nickel monosilicide (NiSi) in Pmmn, ε_[010] = +1.2%, uniaxial by r²SCAN -> lowest Γ-point phonon frequency excluding acoustic modes (imaginary reported as negative) 178.3 cm⁻¹
H2FeO2 in P-3m1 by rev-vdW-DF2 -> lowest Γ-point phonon frequency excluding acoustic modes (imaginary reported as negative) 256.7 cm⁻¹
BrPSc2 in P4/mmm, at 8 GPa by PBEsol -> lowest Γ-point phonon frequency excluding acoustic modes (imaginary reported as negative) 111.6 cm⁻¹
BeBrCl in Pbam, ε_[001] = -1%, uniaxial by PBE+D3(BJ) -> lowest Γ-point phonon frequency excluding acoustic modes (imaginary reported as negative) 32.73 cm⁻¹, mean high-frequency relative permittivity 2.863, orientationally averaged refractive index in the long-wavelength limit 1.692
1T-Li2MnO2, ε_[0001] = +0.5%, uniaxial by SevenNet-l3i5 (machine-learned potential) -> lowest Γ-point phonon frequency excluding acoustic modes (imaginary reported as negative) 191.7 cm⁻¹
Hf2KLaS6 in P4/mmm by MACE-MPA-0 (machine-learned potential) -> lowest Γ-point phonon frequency excluding acoustic modes (imaginary reported as negative) -85.69 cm⁻¹
CdTe2Zn in P3m1, -3% equibiaxial strain in (0001) by PBEsol -> lowest Γ-point phonon frequency excluding acoustic modes (imaginary reported as negative) 30.58 cm⁻¹
AsIn2P in P-4m2, ε_[001] = +3%, uniaxial by LDA -> lowest Γ-point phonon frequency excluding acoustic modes (imaginary reported as negative) 57.36 cm⁻¹
B3GaN2P2 in Pmm2 by MACE-MPA-0+D3(BJ) (machine-learned potential) -> lowest Γ-point phonon frequency excluding acoustic modes (imaginary reported as negative) -135.6 cm⁻¹
GeSi3 in P-6m2, +0.75% equibiaxial strain in (11-20) by PBEsol -> lowest Γ-point phonon frequency excluding acoustic modes (imaginary reported as negative) 65.60 cm⁻¹
titanium monosilicide (TiSi) in Cmmm, ε_[001] = -0.8%, uniaxial by PET-MAD-S 1.6 (machine-learned potential) -> lowest Γ-point phonon frequency excluding acoustic modes (imaginary reported as negative) 155.8 cm⁻¹
MoS4W in P-6m2, at 1 GPa by PBE+D3(BJ) -> lowest Γ-point phonon frequency excluding acoustic modes (imaginary reported as negative) 36.20 cm⁻¹, mean high-frequency relative permittivity 12.45
GeO4Sn in Cmmm by PBEsol -> lowest Γ-point phonon frequency excluding acoustic modes (imaginary reported as negative) 116.3 cm⁻¹
RbGeBr2I in P4/mmm by PBE -> lowest Γ-point phonon frequency excluding acoustic modes (imaginary reported as negative) -90.60 cm⁻¹
Ge3PbRu4 in R3 by PET-MAD-S 1.6+D3(BJ) (machine-learned potential) -> lowest Γ-point phonon frequency excluding acoustic modes (imaginary reported as negative) 91.56 cm⁻¹
PbS6Ti2Zr in P4/mmm by PET-OMAD-S (machine-learned potential) -> lowest Γ-point phonon frequency excluding acoustic modes (imaginary reported as negative) -221.6 cm⁻¹
NbSe2, sheet, -0.5% biaxial strain in its plane by GFN1-xTB (tight binding) -> lowest Γ-point phonon frequency excluding acoustic modes (imaginary reported as negative) 111.9 cm⁻¹
BaHf2O6Sr in Amm2 by MACE-MPA-0 (machine-learned potential) -> lowest Γ-point phonon frequency excluding acoustic modes (imaginary reported as negative) 54.37 cm⁻¹
ideal β-cristobalite germanium dioxide by LDA -> lowest Γ-point phonon frequency excluding acoustic modes (imaginary reported as negative) -147.0 cm⁻¹, mean high-frequency relative permittivity 2.356; vs experiment: GeO2 (P42/mnm): electronic permittivity = 4.4 (along c)
AlGaNP in R3m, at 2.5 GPa by PET-MAD-S 1.6 (machine-learned potential) -> lowest Γ-point phonon frequency excluding acoustic modes (imaginary reported as negative) 121.6 cm⁻¹
B2 cobalt aluminide in Pm-3m, uniaxial strain ∥ [001]: +2.25%, transverse dimensions constant by PBEsol -> lowest Γ-point phonon frequency excluding acoustic modes (imaginary reported as negative) 327.1 cm⁻¹
stannite Cu2GeHgS4 in I-42m, +1.5% equibiaxial strain in (001) by SevenNet-0+D3(BJ) (machine-learned potential) -> lowest Γ-point phonon frequency excluding acoustic modes (imaginary reported as negative) 41.60 cm⁻¹
MoS2, sheet, +3.6% biaxial strain in its plane by REBO (force field) -> lowest Γ-point phonon frequency excluding acoustic modes (imaginary reported as negative) 278.5 cm⁻¹
rutile SnO2 in P42/mnm by SevenNet-0 (machine-learned potential) -> lowest Γ-point phonon frequency excluding acoustic modes (imaginary reported as negative) 109.8 cm⁻¹
O8P2Te in Pnnm by PET-OMat-S (machine-learned potential) -> lowest Γ-point phonon frequency excluding acoustic modes (imaginary reported as negative) -53.59 cm⁻¹
BGaN2 in R3m by LDA -> lowest Γ-point phonon frequency excluding acoustic modes (imaginary reported as negative) 264.1 cm⁻¹
C5GeSn2 in P3m1 by SevenNet-l3i5 (machine-learned potential) -> lowest Γ-point phonon frequency excluding acoustic modes (imaginary reported as negative) -525.8 cm⁻¹
AlCu2Mn Heusler alloy by PBEsol -> lowest Γ-point phonon frequency excluding acoustic modes (imaginary reported as negative) 157.6 cm⁻¹
Ba3O9SnZr2 in P4/mmm by rigid-ion Morse (force field) -> lowest Γ-point phonon frequency excluding acoustic modes (imaginary reported as negative) 79.83 cm⁻¹
H2KO3PS in Cm, +3% equibiaxial strain in (100) by PBEsol -> lowest Γ-point phonon frequency excluding acoustic modes (imaginary reported as negative) 73.03 cm⁻¹, mean high-frequency relative permittivity 2.737, orientationally averaged refractive index in the long-wavelength limit 1.655
orthorhombic MgSiN2 in Pna21 by PBEsol -> lowest Γ-point phonon frequency excluding acoustic modes (imaginary reported as negative) 212.6 cm⁻¹, mean high-frequency relative permittivity 4.381, orientationally averaged refractive index in the long-wavelength limit 2.093
NiAs-type titanium monosulfide by PBEsol -> lowest Γ-point phonon frequency excluding acoustic modes (imaginary reported as negative) 256.5 cm⁻¹